DFT results

## Y2MgPdO5 (space group Pca21)
r2SCAN results
volume: 13 Å^3/atom

## gallium niobium nitride (GaNb3N6) (space group Ia-3)
r2SCAN results
volume: 11 Å^3/atom

## CaSc2SiSe6 (space group P-1)
r2SCAN+rVV10 results
volume: 26 Å^3/atom

## Cr3Ga intermetallic (space group Pm-3n)
r2SCAN results
volume: 14 Å^3/atom
experiment: volume 12.58 Å³/atom (diffraction)

## strontium bismuth oxide (Sr3BiO5) (space group P1)
r2SCAN results
volume: 18 Å^3/atom

## MgZnBe4N4 (space group P-3m1)
r2SCAN results
volume: 8 Å^3/atom

## Cu5InTe4 (space group P1)
r2SCAN+rVV10 results
volume: 23 Å^3/atom

## lanthanum copper oxide (La3CuO5) (space group Pnma)
r2SCAN results
volume: 18 Å^3/atom

## CO2 (space group P42/mnm)
optB86b-vdW results
volume: 15 Å^3/atom
experiment: CO2 (Pa-3): volume 14.82 Å³/atom (150 K, diffraction)

## HfNbCu2 intermetallic (space group Pccm)
r2SCAN results
volume: 16 Å^3/atom

## gold tin fluoride (AuSnF3) (space group P3)
r2SCAN+rVV10 results
volume: 16 Å^3/atom

## Fr2Nd2MgCdPo6 (space group Amm2)
r2SCAN+rVV10 results
volume: 41 Å^3/atom